Calculated properties

C23H25NO4 (space group P-1) | HSE06+D3 | atomic volume: 9.3 Å³ per atom; vs measured: volume = 9.66 Å³/atom (173 K, diffraction)
AsCdGdO (space group P4/nmm, #129), biaxial ε_∥ = -1.6%, (001) plane | PET-OMat-S (machine-learned potential) | atomic volume: 19.5 Å³ per atom
MnNi₂RhSe₈ (space group C2/m, #12), 4 GPa | rVV10 (remark: not the ground state) | atomic volume: 18.7 Å³ per atom
germanium(IV) oxide (space group C2/m, #12) | MACE-MPA-0 (machine-learned potential) | atomic volume: 10.3 Å³ per atom; vs measured: GeO2 (P42/mnm): volume = 9.23 Å³/atom (diffraction)
AgGa₄Ni (space group P4/mmm, #123), -1% [001] uniaxial strain | PET-OMat-S (machine-learned potential) | atomic volume: 17.6 Å³ per atom
HgMg₄S₅ (space group R3̄m, #166) | PET-MAD-S 1.6 (machine-learned potential) | atomic volume: 18.4 Å³ per atom
disilver oxide (space group Fd3̄m, #227) | GGA-PBEsol | atomic volume: 34.3 Å³ per atom; vs measured: Ag2O (Pn-3m): volume = 17.50 Å³/atom (diffraction)
C₇Si₆Sn (space group Imm2, #44) | PET-OMat-S (machine-learned potential) | atomic volume: 11.2 Å³ per atom